Calculated properties

[MACE-MPA-0 (machine-learned potential)] Zr8Co3Cu (C222): volume = 18.7 Å³ per atom
[r²SCAN+rVV10] W2AgTe4 (P3m1): volume = 24.8 Å³ per atom
[r2SCAN meta-GGA] Ti5Co2 (C2/c), -2% uniaxial strain along [010]: volume = 15.2 Å³ per atom
[r2SCAN meta-GGA] RhCo3Ag2 (Amm2): volume = 13.7 Å³ per atom
[r2SCAN meta-GGA] Ca2Au2Cu3 (C2/m), +2.4% uniaxial strain along [001]: volume = 19.0 Å³ per atom
[r2SCAN meta-GGA] Ca8Pd6CuAg (Fmm2), -4.5% biaxial strain in the (100) plane: volume = 22.9 Å³ per atom
[MACE-MPA-0 (machine-learned potential)] FeCo3Ni3 (P6_3/m), -1.2% biaxial strain in the (0001) plane: volume = 10.9 Å³ per atom
[vdW-DF2] Cu2CdSnTe4 (I-42m), +1% uniaxial strain along [110]: volume = 34.5 Å³ per atom
[r2SCAN meta-GGA] Ba2LaAcO4I2 (Amm2): volume = 26.7 Å³ per atom
[HSE06 hybrid DFT] Ca4BiS2Cl (I4/mmm): volume = 26.7 Å³ per atom
[HSE06 hybrid DFT] SrAg2GeS4 (Pmn2_1): volume = 24.7 Å³ per atom
[PET-MAD-S 1.6 (machine-learned potential)] LiBGeO4 (I-4): volume = 10.0 Å³ per atom [experiment: volume = 9.99 Å³/atom (diffraction)]
[SevenNet-l3i5 (machine-learned potential)] Ga2GeSe5 (Cmcm): volume = 29.4 Å³ per atom
[OFR2] Nb5W4 (I4/mmm), -1.5% biaxial strain in the (001) plane: volume = 16.4 Å³ per atom
[r²SCAN+D3(BJ)] W2TiS5Te (Cm), +0.5% biaxial strain in the (001) plane: volume = 19.9 Å³ per atom
[r²SCAN+D3(BJ)] Nb2Sn3Te10 (C2/m): volume = 30.6 Å³ per atom